DFT results

[r2SCAN+U ΔSCF, scaled to measurement] Ba2PbB6O12 in R-3: estimated energy of Ce³⁺'s lowest 4f-5d absorption = 3.90 eV
[r2SCAN+rVV10] LuMoO4 in #13: shear modulus = 76 GPa, Young's modulus = 200 GPa
[HSE06] KTlSrNb6Cl18 in #146: volume = 25.2 Å³/atom
[the study of adsorption in BEEF-vdW (on RPBE's structures)] NaCo4O8 in #166, (0001)-oriented surface: spread of the adsorption energy of O over BEEF-vdW's ensemble = 0.15 eV
[r2SCAN+rVV10] NpSe3 in #11: barrier to sliding = 2.51 meV/Å², barrier to sliding, at the harder gap if there are two = 2.51 meV/Å²
[DFT (r2SCAN)] PbNi(BO3)2 in #148, start: r²SCAN: band gap of the r2SCAN run from which G0W0 starts = 1.53 eV
[r2SCAN+rVV10] Tl2MgSe2 in #166: formation energy = -0.81 eV/atom
[r²SCAN] Ba8HfW16O51(TeO3)7 in #8: magnetic moment = 0.00 μB/atom
[band alignment in G0W0 (on r2SCAN's bands)] BaGa2GeSe6 in #1, (010)-oriented surface (remark: from the mean of two faces 1.1 eV apart): ionisation energy by G0W0 = 6.87 eV, electron affinity by G0W0 at the most stable face = 3.67 eV
[r²SCAN] Hf3Ni4As4 in #71, (100)-oriented surface, no spin: surface energy = 1.04 J/m2
[r²SCAN] Ca3Cu2Al7 in #166, (10-11)-oriented surface (remark: on (10−11), next to Al and Ca): energy of H2's fragments side by side in r2SCAN = -0.70 eV
[HSE06] ordered In0.25Ga0.75N in #8: volume = 12.3 Å³/atom
[r²SCAN] LaHf4N6 in #63: density = 10.96 g/cm³, energy above competing phases = -22 meV/atom, cohesive energy = 7.20 eV/atom, states at Fermi level = 0.10 per eV per atom
[HSE06] Ba4Hf3O10 in I4/mmm: calculated least direct gap = 5.29 eV, density = 7.88 g/cm³, energy above competing phases = 0 meV/atom
[a learned potential, harmonic, on a structure that the potential relaxed and DFT didn't] VO in #59: lowest optical phonon at Γ (negative if imaginary) by a learned potential = 429 cm⁻¹, highest phonon at Γ without the LO shift by a learned potential = 429 cm⁻¹, lowest phonon among the waves that double the cell (negative if imaginary) by a learned potential = 133 cm⁻¹, most imaginary phonon (negative, or 0 if there is none) by a learned potential = 0 cm⁻¹, top of the phonon spectrum by a learned potential = 502 cm⁻¹, mean phonon frequency by a learned potential = 329 cm⁻¹
[TASK] Ca2HfO4 in #55: calculated excess of the least direct gap over the band gap in TASK = 0.00 eV
[r2SCANh] ordered Sn0.9375Ge0.0625S2 in #166: formation energy = -0.47 eV/atom
[r²SCAN] Tb2Pd5Ge2 in C2/m, (20-1) surface: work function = 3.74 eV
[r²SCAN] B2 MnNi in Pm-3m: largest atomic moment = 3.78 μB, magnetisation = 2.25 T, size of the spin polarisation at Fermi level = 40 %, lead of parallel spins over the best other order = 139 meV per magnetic atom
[r2SCAN+rVV10] Pr3Si2O7Cl3 in #4: volume = 15.8 Å³/atom [expt.: volume 15.72 Å³/atom (diffraction)]
[HSE06] KHoS2 in R-3m (remark: 4f levels left out): calculated least direct gap = 4.06 eV
[r²SCAN] triclinic CaSi2O5: magnetic moment = 0.00 μB/atom
[r²SCAN] YZr2N2 in #71: bulk modulus = 152 GPa
[r²SCAN] RuGa15Bi8P8 in #1, (20-3)-oriented surface: surface energy = 0.59 J/m2
[HSE06 with spin-orbit coupling] Y4BiS2 in #63: narrowing of HSE06's band gap by spin-orbit coupling = 0.00 eV
[r²SCAN] CuPtAsS2 in Cmc21, (010) surface: work function = 4.68 eV
[r²SCAN] Co3Ga in P63/mmc, dilute Pd solute: heat of solution of Pd = -0.24 eV, heat of solution of Pd at saturation = 0.70 eV, change of volume by one atom of Pd = 5.6 Å³
[r²SCAN] B2CS in I-42d: magnetic moment = 0.00 μB/atom
[r²SCAN] Ca3Cu3Ga8 in Immm, interstitial H: binding energy of one added H atom = 0.15 eV, volume that one added H atom takes up = 0.6 Å³, change of the cell's net moment with one H atom added = 0.00 μB
[HSE06] AgZnInSe3 in #8: calculated least direct gap = 0.95 eV
[r2SCAN+rVV10] YSbSe3 in #62: volume = 28.5 Å³/atom
[a learned potential, on slabs that it relaxed and DFT didn't] Ta3Ga2 in #127: mean surface energy of the equilibrium shape, from slabs that a learned potential relaxed and DFT didn't = 2.71 J/m², share of the equilibrium shape on its main form of face, from slabs that a learned potential relaxed and DFT didn't = 52.5 %, flatness of the equilibrium shape, from slabs that a learned potential relaxed and DFT didn't = 1.01, elongation of the equilibrium shape, from slabs that a learned potential relaxed and DFT didn't = 1, sphericity of the equilibrium shape, from slabs that a learned potential relaxed and DFT didn't = 0.97